Computed values

Crystal, Symmetry, System, Method, Remark, Result, experiment
BiTaC2, P3m1, -, r2SCAN+rVV10, doubtful: it includes the strain energy of another functional's geometry, formation energy 0.69 eV/atom, -
CdI2-type tin(IV) selenide, -, -, PBE+D3, -, calculated band gap 0.34 eV, "band gap = 1.03 eV (CdI2 type, single crystal, 77 K, indirect, forbidden transitions, phonon energy ignored, optical absorption edge)"
SiGe, P-3m1, "-4.5% uniaxial strain along [0001], other dimensions held", WC, doubtful: the gap is so narrow that the bands may be crossed or inverted, calculated band gap 0.13 eV, "Si0.5Ge0.5 (alloy, amorphous): optical gap = 1.45 eV (film, hydrogenated a-Si,Ge:H, about 50 at.% Ge, glow discharge, Tauc plot)"
Al8P3As5, Pm, "uniaxial ε_[001] = -3.6%, ε⊥ = 0", DFT (PBEsol), -, "hole mass (harmonic mean over directions) 0.287 m_e; energy relative to the unstrained cell 13.80 meV/atom; uniaxial stress, positive in tension -5.607 GPa", -
HfNbC2, P-6m2, -, DFT (PBE), -, volume 12.4 Å³/atom, -
In2GeSiO7, Cm, under uniaxial strain of -0.75% in the [100] direction, DFT (PBEsol), -, mean electron effective mass 0.30 m_e, -
Mg2Hg2SeTe3, Cm, -, DFT (PBE), -, volume 33.7 Å³/atom, -
defect chalcopyrite HgAl2Te4, -, 1 GPa, DFT (PBEsol), -, volume 30.6 Å³/atom, -
Zn4GeSiO8, I-4, -, MACE-MPA-0+D3(BJ) (machine-learned potential), -, volume 12.0 Å³/atom, -
GeSiO4, P2_1, biaxially strained by -2.4% in the (100) plane, TPSS, -, mean electron effective mass 0.59 m_e, -
CaCdSn2, P4/mmm, +2.4% biaxial strain in the (001) plane, DFT (PBE), without LO-TO splitting, highest zone-center phonon frequency 182 cm-1, -
InGaPAs, Pm, -, MACE-MPA-0 (machine-learned potential), -, volume 25.2 Å³/atom, -
SnGeSi4N8, Pm, -, GFN1-xTB (tight binding), -, hole mass (harmonic mean over directions) 2.148 m_e; shear modulus (Hill average) 67.05 GPa; Young's modulus (Hill average) 173.0 GPa; Poisson's ratio (Hill average) 0.290; Vickers hardness (empirical estimate) 10.12 GPa, -
ordered inverse spinel magnesium orthotitanate, -, "ε_biax = -4.5% in the (001) plane, all other strains zero", rigid-ion Morse (force field), -, "energy relative to the unstrained cell 52.73 meV/atom; mean in-plane stress, positive in tension -19.02 GPa", -
Bi2InSbTe6, R3m, biaxially strained by -2.4% in the (0001) plane, PBE+D3(BJ), -, "energy relative to the unstrained cell 7.665 meV/atom; mean in-plane stress, positive in tension -1.633 GPa", -
KLaTi2O6, Fm-3m, -, MACE-MPA-0 (machine-learned potential), -, longitudinal speed of sound in a polycrystal 7.971 km/s; transverse speed of sound in a polycrystal 4.560 km/s; elastic Debye temperature 657.2 K, -
VRuO3, R3c, -, WC, -, net magnetic moment 0.20 μB/atom, -
CuSbOSe, R3m, 8 GPa, revPBE, -, calculated band gap 0.30 eV, -
Co2NiAl, Pmmm, -, DFT (PBEsol), -, volume 11.0 Å³/atom, -
iron, I4/mmm, biaxially strained by -2% in the (100) plane, DFT (PBE), doubtful, energy relative to the unstrained cell 14.51 meV/atom, -
Al4N2AsSb, P-42m, -, DFT (r2SCAN), -, density of states within about 0.2 eV of the Fermi level 0.226 states/eV per atom, -
MgZnO2, Cm, biaxially strained by -2% in the (001) plane, DFT (PBEsol), -, mean electron effective mass 0.26 m_e, -
FeCoB, Ima2, +1.5% biaxial strain in the (001) plane, DFT (PBEsol), -, "density of states within about 0.2 eV of the Fermi level 0.719 states/eV per atom; spin polarisation near the Fermi level -25.07 %; largest spin moment on one atom 1.940 μB; energy relative to the unstrained cell 5.448 meV/atom; mean in-plane stress, positive in tension 6.755 GPa", -
Ca4GeN4, P2_1/c, biaxially strained by +1.5% in the (010) plane, DFT (r2SCAN), -, calculated smallest direct gap 1.800 eV, -
HfZr3O8, Pmm2, biaxially strained by -0.8% in the (100) plane, HSE06@PBE, -, calculated band gap 6.12 eV, -
lead hafnate, Pm-3m, in the PbTiO3 lattice, SevenNet-0 (machine-learned potential), -, lowest optical phonon at the zone centre (negative if imaginary) -132.9 cm⁻¹, -
GaAlB2N4, Cm, -, SevenNet-0 (machine-learned potential), -, formation energy -0.79 eV/atom, -
HfCrN2, Imm2, in the HfMoN2 lattice, DFT (PBE), -, mean distance to the nearest neighbour 2.169 Å; mean distance from the Cr site to its 6 nearest neighbours 2.221 Å, -
Ga3Te2Se, -, "ultrathin sheet, both in-plane lattice constants changed by +4.5%", RPBE, doubtful, ionization energy 5.19 eV, -
gallium(III) arsenide, P6_3/mmc, -, rVV10, without LO-TO splitting, highest zone-center phonon frequency 299 cm-1, "GaAs (F-43m): highest zone-centre phonon = 269.1 cm⁻¹ (polycrystal, 295 K, micro-Raman)"
CaCu2Ge2, I4/mmm, -, WC, -, formation energy -0.42 eV/atom, -
Cd4SSe2Te, P3m1, biaxially strained by +1% in the (0001) plane, hybrid DFT (HSE06), -, calculated band gap 0.73 eV, -